{"formula": "Rb4Tl5Bi3F18", "sg": "P3", "xc": "PBEsol", "atomic volume [Å3/atom]": 21}
{"formula": "La3PdIn5", "sg": "P-62m", "xc": "r2SCAN", "atomic volume [Å3/atom]": 27}
{"formula": "LiV3N4", "sg": "Cmmm, #65", "xc": "r2SCAN", "atomic volume [Å3/atom]": 8}
{"formula": "Zr3B4", "sg": "Immm, #71", "xc": "r2SCAN", "atomic volume [Å3/atom]": 12}
{"formula": "1T-TiS2", "sg": "P-3m1", "xc": "r2SCAN+rVV10", "atomic volume [Å3/atom]": 19, "lab value": "volume 18.96 Å³/atom (diffraction)"}
{"formula": "LiCaBi", "sg": "Pnma", "xc": "HSE06", "atomic volume [Å3/atom]": 26}
{"formula": "LiMgTcSi", "sg": "P4/nmm", "xc": "r2SCAN", "atomic volume [Å3/atom]": 14}
{"formula": "Pb2Sm2O7", "sg": "Fd-3m, #227", "xc": "r2SCAN", "atomic volume [Å3/atom]": 14}